Q: What does r²SCAN give for Cu$_6$Au$_3$Be$_2$Zn$_4$ [I4/mmm]?
A: The ΔH$_f$ is -0.10 eV per atom.

As measured, GaCl3 (C2/m) has a formation enthalpy of -1.36 eV/atom (298 K, thermochemical tables).
Q: What does optB86b-vdW give for GaCl$_3$ [Cmce]?
A: The ΔH$_f$ is -1.26 eV per atom.

Task: estimate the r2SCAN+rVV10 result for Cu2BeSiTe4 [I-42m].
Answer: ΔH$_f$ -0.17 eV per atom

Task: estimate the r²SCAN result for V3Rh2B4 [Immm].
Answer: ΔH$_f$ -0.66 eV per atom

Experiment gives CuSO4 (Pnma) a formation enthalpy of -771.4 kJ/mol (orthorhombic).
Task: estimate the r2SCAN+U+rVV10 result for chalcocyanite (CuSO$_4$).
Answer: ΔH$_f$ -1.32 eV per atom

Q: What does r2SCAN+rVV10 give for RbSbTe$_2$ [I$\bar{4}$m2]?
A: The ΔH$_f$ is -0.57 eV per atom.

Task: estimate the r2SCAN+rVV10 result for Li2Ag4Ca3Mg3F18 [P4/mbm].
Answer: ΔH$_f$ -3.17 eV per atom

Q: What does r2SCAN+rVV10 give for ScZr5Ru8Bi2 [P4/mmm]?
A: The ΔH$_f$ is -0.48 eV per atom.

Q: What does HSE give for NaAg$_2$Mg$_2$Ga$_3$S$_8$ [P2]?
A: The ΔH$_f$ is -0.95 eV per atom.

Q: What does r2SCAN+U give for Co$_2$VF$_6$ [P4$_2$/mnm]?
A: The ΔH$_f$ is -2.58 eV per atom.

Q: What does r²SCAN give for MoBAs [Cmmm]?
A: The ΔH$_f$ is -0.19 eV per atom.

Task: estimate the r²SCAN result for GdNb4Se8 [P63/mmc].
Answer: ΔH$_f$ -1.26 eV per atom